First-principles data

Cu2TaNbO6 (#155), 2 + 2 superlattice
functional: DFT (LDA)
volume: 10.7 Å³/atom

TiGeSi (#22)
functional: PET-OMat-S (machine-learned potential)
volume: 15.2 Å³/atom

Hf2CN (C2/m)
functional: DFT-PBE
volume: 12.2 Å³/atom

HfGeO4 (#65)
functional: DFT-PBEsol
volume: 10.9 Å³/atom
measured: HfGeO4 (I41/a): volume = 10.34 Å³/atom (diffraction)

W3Re (#131)
functional: MACE-MPA-0 (machine-learned potential)
volume: 16.0 Å³/atom

MoTeSe (#186)
functional: DFT (LDA)
volume: 21.6 Å³/atom

HgMgSe2 (#186)
functional: PET-OMAD-S (machine-learned potential)
volume: 27.5 Å³/atom

TaWS4 (#187)
functional: PBE+D3(BJ)
volume: 18.1 Å³/atom

WSiC2 (#122)
functional: DFT-PBEsol
volume: 11.6 Å³/atom

In4AlGaN6 (#6), 1 + 1 superlattice
functional: GFN1-xTB (tight binding)
volume: 15.6 Å³/atom

NbReP2 (Pmm2)
functional: revPBE
volume: 15.2 Å³/atom

HfZr (#187), 3 + 3 superlattice
functional: DFT-PBE
volume: 22.9 Å³/atom